monoclinic ScSeF in C2/m, No. 12 by rVV10 => min. optical phonon freq. at Γ (imag. as negative) 85.72 cm⁻¹
tetragonal Zn4SeS2Te in I-4, No. 82 by LDA => orientationally averaged effective hole mass (harmonic average) 0.285 mₑ
reidite (ZrSiO4) in I41/a, at 5 GPa by HSE06+BSE => binding energy of the first direct exciton 0.782 eV, energy of the first bright exciton 5.328 eV, refractive index at 589 nm including excitonic effects 2.115; vs experiment: ZrSiO4 (zircon) at ambient pressure: refractive index 1.923 (at 589 nm, birefringent)
tetragonal ordered Mg0.6Zn0.4Te in I-4m2, No. 119, +0.75% uniaxial strain along [001] by r2SCAN => energy difference ΔE with respect to the unstrained lattice 0.179 meV per atom, uniaxial stress (tension positive) 0.243 GPa
monoclinic Mg2Pt4Y3Ca in C2, No. 5 by GAM => V/N 23 Å3/atom
h-boron nitride in P63/mmc, No. 194, -1.5% uniaxial strain along [1-100] by HSE06 => theoretical minimum direct band gap 6.038 eV; vs experiment: BN (hexagonal layered, P63/mmc): smallest direct gap 6.36 eV (film, 300 K, photocurrent excitation spectroscopy)
monoclinic tellurium(IV) oxide (TeO2) in C2, No. 5, +3% biaxial strain in the (100) plane, other dimensions held by PBEsol (remark: doubtful: it relaxed to a cell whose proportions differ from the given one's by over 8%) => min. optical phonon freq. at Γ (imag. as negative) 89.14 cm⁻¹, mean electronic dielectric constant ε∞ 5.149, direction-averaged n(0) 2.269; vs experiment: unstrained TeO2 (alpha, tetragonal paratellurite, P41212): electronic permittivity 5.38 (single crystal, along c, 300 K, FT-IR reflectance); unstrained TeO2 (phase not stated): refractive index 2.26 (at 633 nm, circularly polarised light)
Ge5SSeTe3 in Cm, -1% biaxial strain in the (001) plane by r2SCAN => min. optical phonon freq. at Γ (imag. as negative) 39.28 cm⁻¹
rhombohedral Al4Pt3Co in R3, No. 146 by PET-OMat-S (machine-learned potential) => modulus of rigidity (Hill average) 74.59 GPa, aggregate Young's modulus Y (VRH) 196.0 GPa, ω_max(Γ) of the simulation cell 359.8 cm⁻¹, PtAl–CoAl mixing energy (P213 endmembers as reference) -0.955 meV per atom, polycrystalline Poisson's ratio ν (Hill average) 0.314, longitudinal wave velocity of the polycrystalline aggregate 5.001 km/s
Bi2Te3-type In2Te3 in R-3m, +2.4% uniaxial strain along [0001], other dimensions held by LDA => theoretical bandgap 0.0 eV; vs experiment: unstrained In2Te3 (F-43m): band gap 1.2 eV
tetragonal ordered Sr0.25Ca0.75S in P4/mmm, No. 123 by HSE06 => theoretical bandgap 3.4 eV
tetragonal BaO2 in I4/mmm, +1.5% uniaxial strain along [001] by LDA => min. optical phonon freq. at Γ (imag. as negative) 174.3 cm⁻¹, mean electronic dielectric constant ε∞ 3.679, direction-averaged n(0) 1.918, optical birefringence (extraordinary minus ordinary) 0.053; vs experiment: unstrained BaO2 (I4/mmm): refractive index 1.775 (at 589 nm, middle principal value)
orthorhombic MoRuV6 in Amm2, No. 38 by HSE06 => theoretical bandgap 0.0 eV
tetragonal CoDySi3 in I4mm, No. 107 by r2SCAN => E_f -0.6 eV/atom
orthorhombic vanadium(II) sulfide (VS) in Pnma, No. 62 by PBEsol => lattice parameter along the a axis 5.770 angstrom, lattice parameter b 3.150 angstrom, c lattice constant 5.716 angstrom, crystal density 5.306 g/cm^3, mean nearest-neighbor separation 2.304 angstrom, smallest first-neighbour distance of sulfur 2.304 angstrom; vs experiment: a = 5.854, b = 3.31, c = 5.825 Å (diffraction, on the paper's own axes); VS (phase not stated): density 4.89 g/cm³
MgZnSe2 in I-42d by DD-RSH-CAM => theoretical bandgap 3.5 eV
K3RbF4 in Cmmm by r2SCAN+D4 => min. optical phonon freq. at Γ (imag. as negative) 71.99 cm⁻¹, mean electronic dielectric constant ε∞ 1.970, direction-averaged n(0) 1.403
monoclinic AlHF2 in C2/c, No. 15 by LDA => V/N 10 Å3/atom
rhombohedral Zn3HgSTe3 in R3m, No. 160 by LDA => E_f -0.4 eV/atom
orthorhombic YLaSe3 in Fdd2, No. 43 by PBEsol => E_f -1.9 eV/atom
NbB in Pnma by PBEsol => V/N 11 Å3/atom; vs experiment: NbB (Cmcm): volume 11.39 Å³/atom (diffraction)
RbAgC2 in P4/mmm by MACE-MPA-0 (machine-learned potential) => min. optical phonon freq. at Γ (imag. as negative) 47.17 cm⁻¹
orthorhombic Ir2Sc3YMg4 in Amm2, No. 38, -2.25% biaxial strain in the (010) plane, other dimensions held by PBEsol => theoretical bandgap 0.0 eV
trigonal Al2InN3 in P-3m1, No. 164, +3% uniaxial strain along [1-100], other dimensions held by GLLB-SC => theoretical bandgap 3.7 eV